orthorhombic Sc3Pt2In3 intermetallic (Cmcm, orthorhombic)
functional: r²SCAN
net magnetic moment: 0.00 μB/atom

orthorhombic magnesium cadmium telluride MgCd3Te4 (Amm2, orthorhombic)
functional: HSE
birefringence at 248 nm on HSE06's bands: 0.078
refractive index at 248 nm on HSE06's bands: 3.45

stannite copper zinc germanium selenide (I-42m, tetragonal)
functional: HSE
theoretical least direct gap: 0.88 eV
density: 5.45 g/cm³
energy above competing phases: 7 meV/atom
experiment: density = 5.54 g/cm³ (tetragonal stannite, calculated from X-ray cell); Cu2ZnGeSe4 (I-4): band gap = 1.38 eV (powder, diffuse reflectance)

(103)-oriented orthorhombic Sc3GeS2 surface (Immm, orthorhombic)
functional: r²SCAN
surface energy: 0.72 J/m2

brownmillerite Sr2Fe2O5 (Ima2, orthorhombic)
functional: r²SCAN+U+rVV10
net magnetic moment: 0.00 μB/atom

tetragonal rubidium praseodymium telluride RbPrTe4 (P4/nbm, tetragonal)
functional: HSE
remark: 4f levels left out
theoretical least direct gap: 1.59 eV

C15 YbNi2
functional: r²SCAN
largest atomic moment: 0.27 μB
magnetisation: 0.17 T
size of the spin polarisation at Fermi level: 70 %
lead of parallel spins over the best other order: 5 meV per magnetic atom

orthorhombic LaNi2AsN (Cmcm, orthorhombic)
functional: r²SCAN
formation energy: -0.83 eV/atom

orthorhombic calcium manganese tin oxide CaMnSnO4 (Imma, orthorhombic)
functional: r²SCAN+U
formation energy: -2.36 eV/atom

Ba2RhPd (P63/mmc)
functional: rev-vdW-DF2
remark: the magnetic order is undecided
largest atomic moment: 0.03 μB
magnetisation: 0.04 T
size of the spin polarisation at Fermi level: 29 %

tetragonal Cd2GeSiP4 (I-4, tetragonal)
functional: r²SCAN
lattice thermal conductivity in its best direction at 300 K by the Boltzmann equation in r2SCAN: 13.32 W/(m K)

Tm3Ni2Hg2 (Cmmm)
functional: r²SCAN+rVV10
volume: 20.1 Å³/atom

tetragonal nickel tantalum oxide NiTaO4 (I41md, tetragonal)
functional: r²SCAN+DMFT at 600 K with no U on the anions
remark: as a metal, which may be false
weight of the conductivity under 0.5 eV by DMFT, as a share of the bands': 32 %
daylight transmittance of a 10 nm film by DMFT: 63.2 %
solar absorptance of a metal's flat surface by DMFT: 75 %
absorption coefficient at 633 nm by DMFT: 15.1 per μm
reflectance at 633 nm by DMFT: 22 %
paramagnet's gap in DMFT's optics: 0.0 eV

Na2AgP (Cmcm)
functional: r²SCAN+rVV10
bulk modulus: 37 GPa

AlSiCN (Pmn21)
functional: fully quasi-harmonic phonons in HSE06 (with r²SCAN's k-mesh correction)
mean linear thermal expansion at 300 K in the full quasi-harmonic approximation by HSE06: 2.7 10⁻⁶/K

(11-21)-oriented trigonal Zn5TeSe4 surface (P3m1, trigonal)
functional: r²SCAN+rVV10
surface energy: 0.51 J/m2

aluminate sodalite Ca4Al6O12Te
functional: r²SCANh
electronic permittivity: 2.81
lowest optical vibration at Γ: 47 cm⁻¹
highest vibration at Γ, with the longitudinal shift: 924 cm⁻¹

(211)-oriented tetragonal tristrontium silicate surface (P4/ncc, tetragonal)
functional: r²SCAN
surface energy: 1.20 J/m2

Cu2Ga2Se3S (C2)
functional: r²SCAN's bands fitted to HSE06's (with spin-orbit coupling)
band gap of the bands used, in HSE06 with spin-orbit coupling: 1.51 eV

rhombohedral manganese fluoride Mn7F16 (R-3, rhombohedral)
functional: HSE
highest vibration at Γ, without the longitudinal shift, in HSE06: 623 cm⁻¹
strength of the strongest infrared line in HSE06: 913 km/mol per formula unit
strength per volume of all the infrared lines in HSE06: 20.31 km/mol per Å³
share of the strongest infrared line in the strength of all, in HSE06: 14 %

monoclinic zinc manganese indium sulfide ZnMnIn4S8 (Cm, monoclinic)
functional: r²SCAN+rVV10 with independent particles and HSE06's gap, where absorption reaches 1 per μm
remark: by direct transitions alone, 0.90 eV above the indirect gap
photon energy at which absorption reaches 1 per μm: 2.55 eV

cubic Ti3ON3 (I-43m, cubic)
functional: anisotropic Eliashberg theory in r²SCAN
superconducting temperature by anisotropic Eliashberg theory in r2SCAN, with any correction for spin-orbit coupling: 3.4 K

orthorhombic sodium manganese chloride Na2MnCl4 (Pbam, orthorhombic)
functional: HSE
theoretical band gap: 5.25 eV

Mg2Ru3O8 (C2/m)
functional: r²SCAN
formation energy: -1.64 eV/atom

orthorhombic strontium vanadium oxide SrV2O5 (Pmmn, orthorhombic)
functional: Boltzmann equation in r²SCAN+U
share of the lattice thermal conductivity that is tunnelling between modes in r2SCAN+U at 300 K: 3.51 %
mean width of the phonons, as a share of their frequency, in r2SCAN+U at 300 K: 1.5 %

chalcopyrite zinc tin arsenide (I-42d, tetragonal)
functional: strained cells' levels (r²SCAN, without spin-orbit coupling)
electrons' deformation potential: 6.9 eV

(114)-oriented tetragonal yttrium rhodium gallium germanide YRhGa3Ge surface (I4/mmm, tetragonal)
functional: r²SCAN
work function: 4.06 eV

cubic actinium oxyfluoride (F-43m, cubic)
functional: r²SCAN
volume: 17.6 Å³/atom

(110)-oriented tetragonal hafnium zirconium titanium phosphide HfZrTi2P2 surface (I4mm, tetragonal)
functional: r²SCAN
work function: 3.70 eV

orthorhombic Ti3GeO (Cmcm, orthorhombic)
functional: isotropic Eliashberg theory in r²SCAN
superconducting temperature by isotropic Eliashberg theory: 0.8 K

monoclinic Ta2NbSe2S4 (Cm, monoclinic)
functional: r²SCAN+rVV10
plasma frequency along b: 0.45 eV
plasma frequency along c: 0.23 eV
highest plasma frequency of any direction: 0.58 eV

(10-11)-oriented trigonal Hg3AsF6 surface (P-31m, trigonal)
functional: r²SCAN+rVV10
surface energy: 0.36 J/m2